Calculated properties

Calculations on CaCr3O7 (space group Pmmn) with PBE+U yield a volume of 13.1 Å³/atom.

Calculations on ZnCd3S2Se2 (space group Pm, #6) (-1.2% biaxial strain in the (001) plane) with GGA-PBEsol yield a volume of 24.6 Å³/atom.

With GGA-PBEsol, we obtain for InPbRbP2 (space group P-4m2, #115) a volume of 35.9 Å³/atom.

Calculations on rock-salt niobium(IV) carbide (+2.25% biaxial strain in the (001) plane) with GGA-PBE yield a volume of 11.6 Å³/atom. When unstrained NbC (Fm-3m) is measured, the volume is 11.16 Å³/atom (diffraction).

Calculations on NbTiCN (space group R3m, #160) with GGA-PBE yield a volume of 10.5 Å³/atom.

Calculations on Al8Mn4Zr (space group I4/mmm, #139) (at 2 GPa) with GGA-PBEsol yield a volume of 13.7 Å³/atom.

With GGA-PBE, we obtain for MoTa (space group Cmmm, #65) (+2.25% biaxial strain in the (100) plane) a volume of 17.3 Å³/atom.

Calculations on AlGaIn2N4 (space group Pm, #6) with MACE-MPA-0 (machine-learned potential) yield a volume of 13.5 Å³/atom.

With CHGNet 0.3.0 (machine-learned potential), we obtain for Pb2ZrHfO6 (space group Pmm2) a volume of 14.9 Å³/atom.

With GGA-PBE, we obtain for Nb5Ta2C7 (space group C2/m, #12) (C2/m order with 33% unlike pairs) a volume of 11.2 Å³/atom.

Calculations on In2GaAs3 (space group Imm2) with LDA yield a volume of 25.6 Å³/atom.

Calculations on NiCrB8 (space group C2/m, #12) with PET-OMat-S (machine-learned potential) yield a volume of 7.5 Å³/atom.

With r²SCAN, we obtain for MoW2ZrN4 (space group P3m1, #156) (+3% uniaxial strain along [11-20]) a volume of 10.7 Å³/atom.

With GGA-PBE, we obtain for cadmium germanium nitride (space group R3m, #160) a volume of 14.0 Å³/atom.

With GGA-PBE, we obtain for VMnO4 (space group Cmmm, #65) (-2% biaxial strain in the (001) plane) a volume of 9.5 Å³/atom.

Calculations on Zr2YNaO6 (space group P4/mmm, #123) (at 4 GPa) with PET-OMAD-S (machine-learned potential) yield a volume of 13.1 Å³/atom.

Calculations on PbZnO2 (space group P4mm) (at 6 GPa) with rev-vdW-DF2 yield a volume of 14.3 Å³/atom.

With GFN1-xTB (tight binding), we obtain for MoNbSSe3 (space group P3m1, #156) a volume of 18.2 Å³/atom.

With GGA-PBE, we obtain for Mo3Ta3N4 (space group P4mm, #99) a volume of 11.7 Å³/atom.

Calculations on VScH2 (space group Pmmm, #47) with GGA-PBE yield a volume of 10.4 Å³/atom.

Calculations on Zr3HfO8 (space group Pmm2, #25) with SevenNet-l3i5 (machine-learned potential) yield a volume of 21.6 Å³/atom.

Calculations on zirconium(IV) chloride (space group P2/c, #13) with PBE+D3(BJ) yield a volume of 27.6 Å³/atom. As measured, it has a volume of 27.82 Å³/atom (diffraction).

Calculations on In5GaAs6 (space group P-4m2) (at 0.5 GPa) with LDA yield a volume of 26.2 Å³/atom.

With rev-vdW-DF2, we obtain for TaMoSe3Te (space group P3m1) a volume of 22.4 Å³/atom.